Computed values

compound  space group  case  lab value  theory  remark  result
Ba4N2HI  No. 166  -  -  PET-OMat-S (machine-learned potential)  -  E_form -0.79 eV atom⁻¹
Pb5SSe2Te2  No. 160  -  -  PET-OMAD-S (machine-learned potential)  -  E_form -0.46 eV atom⁻¹
V2CP MAX phase  -  -  -  r2SCAN-L  -  volume per atom 11.1 Å^3/atom
Fr2CuAgTiTe4  No. 21  -  -  hybrid DFT (HSE06)  doubtful: it includes the strain energy of another functional's geometry  formation energy referenced to the C222 phases of Fr2Cu2TiTe4 and Fr2Ag2TiTe4 -0.270 meV/atom
B2NP  No. 156  +3% biaxial strain in the (10-10) plane  -  PET-OMAD-S (machine-learned potential)  without LO-TO splitting  highest optical phonon frequency at Γ 887 cm^-1
BaSrSc4S4Se4  C222  at 4 GPa  -  PET-OMAD-S (machine-learned potential)  without LO-TO splitting  highest optical phonon frequency at Γ 401 cm^-1
Cs2SrCdBi2  No. 115  -  -  DFT-PBEsol  doubtful: the gap is so narrow that the bands may be inverted  mh* (harmonic average over directions) 0.546 m_e
AgCuHgSiSe4  No. 82  -  -  DFT (r2SCAN)  without LO-TO splitting  highest optical phonon frequency at Γ 397 cm^-1
Ba3SrAg4Se6  Cm  -1.5% biaxial strain in the (100) plane  -  hybrid DFT (HSE06)  without LO-TO splitting  highest optical phonon frequency at Γ 177 cm^-1
AgCdIrH6  No. 216  -  -  DFT (r2SCAN)  -  softest optical mode frequency at q = 0 (negative if unstable) -349.7 cm^-1
Al2TeSe4  No. 87  -2% uniaxial strain along [110]  -  PBEsol+D3(BJ)  -  volume per atom 23.0 Å^3/atom
GaInP2  No. 12  -  -  DFT-PBEsol  doubtful  static dielectric constant κ 14.9
SrAg2GaSn  No. 44  -  -  PET-OMAD-S (machine-learned potential)  without LO-TO splitting  highest optical phonon frequency at Γ 199 cm^-1
ZrSi4C5  No. 156  -  -  RS-DDH  -  computed minimum vertical band gap 1.560 eV
HfH2SeS  C2/m  -  -  r2SCAN+D3(BJ)  -  E_form -1.01 eV atom⁻¹
CoPd3  No. 123  +2% biaxial strain in the (001) plane  unstrained CoPd3 (phase not stated): ordered moment = 2 μB (for Co, neutron diffraction)  hybrid DFT (HSE06)  -  DOS near EF (about ±0.2 eV) 0.421 states/eV per atom; spin polarisation in the vicinity of the Fermi level -52.68 %; maximum site-projected spin moment 2.488 μB; avg. in-plane stress (+ = tension) 1.014 GPa
HfSn3S5Se3  No. 160  -  -  PBEsol+SOC  -  computed minimum vertical band gap 0.201 eV
P2Te5  C2/m  -  -  HSE06+D3(BJ)  -  volume per atom 26.5 Å^3/atom
AlGa3N4  No. 121  -  -  DFT (r2SCAN)  -  static dielectric constant κ 9.4
L12 VNi3  -  -  VNi3 (I4/mmm): volume = 11.14 Å³/atom (diffraction)  MS1  -  volume per atom 11.0 Å^3/atom
Mo3WN2  No. 25  +1% uniaxial strain along [001]  -  DFT (r2SCAN)  -  a 2.865 Å; length of lattice vector b 4.184 Å; c-axis length 6.024 Å; ρ_calc 11.49 g/cm3; mean distance to the closest neighbouring atom 2.118 Å; d_min(N–first shell) 2.108 Å
Zr2Ti3WC6  No. 123  -  -  DFT-PBEsol  -  volume per atom 10.9 Å^3/atom
Au2In2PbSb  No. 160  -  -  DFT-PBEsol  -  bulk modulus K 69 GPa
Mg4HfSnO8  No. 216  -  -  hybrid DFT (HSE06)  -  computed minimum vertical band gap 4.396 eV